Simulation summary

Within r²SCAN, Ho2Ti2O7 [Fd-3m] is found to have an incompressibility of 210 GPa. When it is measured, the bulk modulus is 213 GPa (high-pressure X-ray diffraction).